Simulation summary

Calculations on ordered Mg0.5Zn0.5O (C2/m, No. 12) (+3% biaxial strain in the (001) plane) with hybrid DFT (HSE06) yield a calculated Eg of 3.54 eV. Measurements on Mg0.5Zn0.5O (alloy) find a band gap of 4.5 eV (film, metastable solid solution).
With BLYP, we obtain for Sr2CuO3 (Immm, No. 71) (+3% biaxial strain in the (100) plane, other dimensions held) a calculated Eg of 0.00 eV. Experimentally, unstrained Sr2CuO3 (Immm) has an optical gap of 1.5 eV (roughly, the absorption edge, at an unstated temperature).
With AM05, we obtain for ordered Ga0.5Al1.5NAs (Cm, No. 8) (-0.5% biaxial strain in the (010) plane) a calculated Eg of 0.00 eV.
Calculations on NiRu7 (P-6m2, No. 187) (-1% biaxial strain in the (10-10) plane) with SCAN yield a calculated Eg of 0.00 eV.